optB86b-vdW run on HfSn2S6 (space group R-3, rhombohedral), at a pressure of 0.5 GPa finished: volume = 22.6 Å³ per atom
HISS run on Mg2Sc2N2SO (space group I4/mmm, tetragonal) finished: transverse speed of sound in a polycrystal = 5.703 km/s, elastic Debye temperature = 815.0 K
HISS run on Na2NiZnO4 (space group P2/m, monoclinic), +2.4% uniaxial strain parallel to [100] finished: volume = 10.0 Å³ per atom
HSE06 run on Rb2InBiIBr5 (space group P1) finished: theoretical smallest direct gap = 1.537 eV
HSE06 run on strontium aluminate (SrAl2O4) (space group Pnma, orthorhombic), at a pressure of 2.5 GPa finished: theoretical smallest direct gap = 6.288 eV; vs experiment: SrAl2O4 (P21) at ambient pressure: optical gap 6.5 eV (onset of fundamental absorption in VUV spectra)
r2SCAN+rVV10 run on CaVBr5Cl (space group P1, triclinic) finished: lowest optical phonon at the zone centre (negative if imaginary) = 24.15 cm⁻¹
PET-OMAD-S (machine-learned potential) run on MgAl2Se4 (space group P-42m, tetragonal) finished: bulk modulus = 40 GPa
rSCAN run on NbTiCN (space group R3m), at 7.5 GPa finished: theoretical band gap = 0.00 eV
r²SCAN run on Ba2Rh2Si5Ge (space group Amm2, orthorhombic) finished: density = 5.847 g/cm³, mean distance to the nearest neighbour = 2.621 Å, lattice constant a = 6.181 Å, lattice constant b = 6.178 Å, lattice constant c = 10.31 Å, mean distance from Ge to its 4 nearest neighbours = 2.726 Å
CHGNet 0.3.0 (machine-learned potential) run on B2Al4P5As (space group P3m1, trigonal), +0.75% biaxial strain parallel to (0001) finished: volume = 17.7 Å³ per atom
HSE06 run on Ti2PtRhCu2Al2 (space group P-4m2, tetragonal) (remark: doubtful: it includes the strain energy of another functional's geometry) finished: formation energy = -0.79 eV per atom
HSE06 run on NiCu2Al3 (space group Cmmm, orthorhombic) (remark: doubtful: it includes the strain energy of another functional's geometry) finished: formation energy = -0.39 eV per atom
r²SCAN run on Cr2InB (space group P6_3/mmc, hexagonal), at the lattice parameters of Cr2AlB (remark: without LO-TO splitting) finished: highest zone-center phonon = 778 cm⁻¹
PBE0-1/3 run on Fr2AgBiBr2Cl4 (space group I4/mmm) finished: theoretical band gap = 3.76 eV
r2SCAN+D3(BJ)+SOC run on RbMgAuSe2 (space group P2/c, monoclinic) finished: formation energy = -1.09 eV per atom
PBEsol run on Mo4GaGeC2 (space group P-6m2, hexagonal) finished: phonon-limited resistivity at 300 K = 29.8 μΩ cm
HISS run on tungstic oxide (WO3) (space group Im-3, cubic) (remark: doubtful) finished: theoretical band gap = 2.36 eV; vs experiment: WO3 (γ, monoclinic I): band gap 2.6 eV (298 K)
PBEsol run on ZrPtIn5 (space group P4/mmm, tetragonal) finished: phonon-limited resistivity at 300 K = 51.1 μΩ cm
PBEsol run on MnFe2Ga3 (space group Cmmm, orthorhombic) finished: magnetic moment = 0.86 μB per atom
r²SCAN run on Ca2Rh3Ni (space group R-3m, rhombohedral), +2% uniaxial strain parallel to [1-100] finished: lattice constant a = 5.377 Å, lattice constant c = 12.42 Å, density = 7.275 g/cm³, mean distance to the nearest neighbour = 2.718 Å, shortest distance from Rh to its first shell of neighbours = 2.577 Å, longest distance from Rh to its first shell of neighbours = 2.689 Å
r²SCAN run on tungsten (W) (space group Im-3m, cubic), -0.5% uniaxial strain parallel to [111] finished: resistivity times mean free path, ρλ (in the basal plane) = 9.004 10⁻¹⁶ Ω m², resistivity times mean free path, ρλ (along c) = 8.966 10⁻¹⁶ Ω m², energy relative to the unstrained cell = 0.296 meV/atom, uniaxial stress, positive in tension = -1.503 GPa
WC run on Mg5CdPt4Au2 (space group I4/mmm, tetragonal), at a pressure of 15 GPa (remark: doubtful) finished: density of states within about 0.4 eV of the Fermi level = 0.229 states/eV per atom
MACE-MPA-0 (machine-learned potential) run on Mg5Se3Te2 (space group R3m) (remark: without LO-TO splitting) finished: highest zone-center phonon = 293 cm⁻¹
PET-OMat-S (machine-learned potential) run on MoSnPb (space group Ima2) finished: volume = 22.2 Å³ per atom
HSE06 run on CsTlCu2Br2Cl2 (space group C2, monoclinic) (remark: doubtful: it relaxed to a cell whose proportions differ from the given one's by over 8%) finished: theoretical band gap = 4.24 eV
mBEEF run on Y2IrSi (space group Amm2, orthorhombic) (remark: doubtful: it includes the strain energy of another functional's geometry) finished: formation energy = -0.88 eV per atom
PBEsol run on GeSi5C6 (space group P-4m2) finished: formation energy = -0.16 eV per atom
rVV10 run on NbReSSe3 (space group P3m1, trigonal) finished: elastic constant C13 = 11.79 GPa, elastic constant C33 = 78.68 GPa, elastic constant C44 = 11.95 GPa, largest spin moment on one atom = 0.237 μB, Poisson's ratio (Hill average) = 0.312
PET-OMat-S (machine-learned potential) run on LiKHgTe (space group F-43m) finished: formation energy = -0.63 eV per atom
vdW-DF-C09 run on silicon diselenide (SiSe2) (space group I-42d, tetragonal), at a pressure of 6 GPa finished: theoretical smallest direct gap = 1.867 eV
WC run on NaAgGa2Te4 (space group I-4, tetragonal), -2.25% biaxial strain parallel to (001) finished: energy relative to the unstrained cell = 3.145 meV/atom, mean in-plane stress, positive in tension = -0.721 GPa
HSE06+D3(BJ) run on Sb2AsS2 (space group C2/m, monoclinic), at a pressure of 1 GPa finished: theoretical smallest direct gap = 0.475 eV